rhombohedral V₂SbS (space group R3m, No. 160)
functional: GGA-PBEsol
bulk modulus: 135 GPa

hexagonal Al₃Cu₃Rh₂ (space group P6̄2m, No. 189)
functional: GGA-PBEsol
lowest q = 0 optical phonon frequency ν_opt (minus sign if imaginary): 71.13 cm-1
ab-plane electron-phonon resistivity at 300 K: 11.43 uOhm cm
phonon resistivity ρph parallel to c at T = 300 K: 14.91 uOhm cm
total EPC strength λ: 0.288
average distance an electron travels between collisions at 300 K: 10.87 nm

orthorhombic TiCu₂Fr₂Te₄ (space group C222, No. 21)
functional: r²SCAN
average volume per atom: 33.9 A^3/atom

VFeCoGa (space group F-43m), -0.8% biaxial strain in the (001) plane
functional: GGA-PBEsol
lowest q = 0 optical phonon frequency ν_opt (minus sign if imaginary): 203.3 cm-1

trigonal NaRbTeBr₆ (space group P312, No. 149)
functional: rSCAN
calculated bandgap energy: 2.89 eV

ZnTi2Mo (space group P4/mmm)
functional: GGA-PBEsol
ab-plane electron-phonon resistivity at 300 K: 27.44 uOhm cm
phonon resistivity ρph parallel to c at T = 300 K: 35.67 uOhm cm
total EPC strength λ: 0.560
average distance an electron travels between collisions at 300 K: 3.419 nm

orthorhombic La₄Se₃S₃ (space group Pmc2₁, No. 26)
functional: HISS
polycrystalline shear wave velocity: 2.393 km/s
θD from elastic constants: 266.2 K

hexagonal YNaO₂ (space group P6₃/mmc, No. 194), +2% strain applied along the [112̄0] axis
functional: GGA-PBEsol
lowest q = 0 optical phonon frequency ν_opt (minus sign if imaginary): 30.89 cm-1
mean clamped-ion dielectric constant: 3.631
n∞ (orientational average): 1.905

HfNi6Ge (space group P-6m2)
functional: r²SCAN+rVV10
average volume per atom: 11.7 A^3/atom

cubic BaO (space group F4̄3m, No. 216)
functional: PET-OMAD-S (machine-learned potential)
GH: 3.01 GPa
polycrystalline Young's modulus (Hill): 8.85 GPa
ΔE relative to the B1 phase: 63.76 meV atom⁻¹
VRH Poisson's ratio: 0.470
polycrystalline P-wave velocity: 3.303 km/s
polycrystalline shear wave velocity: 0.779 km/s
measured: BaO (Fm-3m): shear modulus 35.4 GPa, Poisson's ratio 0.297 (isotropic average of measured elastic constants); BaO (rock salt, Fm-3m): longitudinal speed of sound 4.489 km/s (280 K, adiabatic, Hill average of single-crystal constants, ultrasonic pulse), transverse speed of sound 2.43 km/s (polycrystal)

hexagonal ZnLiLa₂Si₂ (space group P6̄m2, No. 187), at the lattice parameters of La₂CuZnSi₂
functional: MS2
electronic density of states near the Fermi level (within about 0.2 eV): 0.699 states/eV per atom

NbVN2 (space group Imm2)
functional: PBEsol+DMFT
calculated bandgap energy: 0.00 eV

trigonal In₂Mg₂S₃Te₂ (space group P3̄m1, No. 164)
functional: MACE-MPA-0+D3(BJ) (machine-learned potential)
C44: 10.82 GPa
VRH Poisson's ratio: 0.294

rhombohedral SnCaS₃ (space group R3̄c, No. 167)
functional: r²SCANh+SOC
average volume per atom: 22.9 A^3/atom

TiP2O6F2 (space group P-3m1), +1.5% biaxial strain in the (0001) plane
functional: HSE06+D3
calculated bandgap energy: 3.99 eV

Sc5BN6 (space group P2/m)
functional: HSE
average electron effective mass: 0.27 mₑ

tetragonal NiCoZrSi₂ (space group I4̄m2, No. 119), +2% uniaxial deformation along [001], cell otherwise fixed
functional: PBEsol+DMFT
calculated bandgap energy: 0.00 eV

monoclinic Ag₃CuO₂ (space group C2/m, No. 12)
functional: GGA-PBEsol
max. Γ phonon freq. (computed cell): 592.1 cm-1

triclinic CaBr₃ (space group P1̄, No. 2)
functional: SOGGA11-X
calculated bandgap energy: 4.75 eV

tetragonal AlAgS₂ (space group P4̄m2, No. 115), pressure: 1 GPa
functional: r²SCAN
lowest q = 0 optical phonon frequency ν_opt (minus sign if imaginary): 63.65 cm-1
mean clamped-ion dielectric constant: 5.287
n∞ (orientational average): 2.300
birefringence Δn (ne − no): 0.138
measured: AlAgS2 (chalcopyrite, I-42d) at ambient pressure: refractive index 2.3

monoclinic MgPSe₂Br (space group C2/m, No. 12)
functional: PET-OMat-S (machine-learned potential)
average volume per atom: 26.4 A^3/atom

rhombohedral B₂NAs (space group R3m, No. 160), at the lattice parameters of B₂NP
functional: GGA-PBEsol
lowest q = 0 optical phonon frequency ν_opt (minus sign if imaginary): 111.4 cm-1

LiIrS2 (space group R-3m)
functional: CAM-B3LYP
calculated smallest direct gap: 5.127 eV

Mg3ZnO4 (space group Cmmm), -1% biaxial strain in the (001) plane
functional: GGA-PBEsol
lowest q = 0 optical phonon frequency ν_opt (minus sign if imaginary): 160.5 cm-1
average κL at 300 K: 21.06 W/m·K
orientation-averaged phonon thermal conductivity at 300 K for isotopically pure material: 21.95 W/m·K

rhombohedral AgBr₃ (space group R3̄m, No. 166)
functional: LDA
remark: doubtful: it relaxed to a cell whose proportions differ from the given one's by over 8%
lowest q = 0 optical phonon frequency ν_opt (minus sign if imaginary): 55.83 cm-1

monoclinic AuCsClF₂ (space group C2/m, No. 12)
functional: MGGAC
remark: doubtful
average electron effective mass: 6.90 mₑ

NaAgMgSnS4 (space group I-4)
functional: HSE
remark: doubtful: it includes the strain energy of another functional's geometry
ΔEf: -0.86 eV per atom

Si3CSn2 (space group Imm2), -1.5% biaxial strain in the (100) plane
functional: rVV10
calculated bandgap energy: 0.00 eV

rhombohedral AlGa₄As₃Sb₂ (space group R3m, No. 160), (101̄0) biaxial strain, ε = -2.4%
functional: HSE
calculated smallest direct gap: 0.383 eV
strain energy Es: 13.19 meV atom⁻¹
mean in-plane stress σ∥ (positive = tensile): -3.561 GPa

CaReF6 (space group R-3), -2% biaxial strain in the (11-20) plane
functional: PET-OMat-S (machine-learned potential)
strain energy Es: 1.740 meV atom⁻¹
mean in-plane stress σ∥ (positive = tensile): -0.661 GPa

tetragonal Al₂RhRu₂Nb (space group P4mm, No. 99)
functional: PET-OMat-S (machine-learned potential)
C44: 90.62 GPa
VRH Poisson's ratio: 0.313
polycrystalline P-wave velocity: 5.995 km/s
polycrystalline shear wave velocity: 3.126 km/s
θD from elastic constants: 426.9 K

CoAl7 (space group P2/m)
functional: optB88-vdW
average volume per atom: 15.2 A^3/atom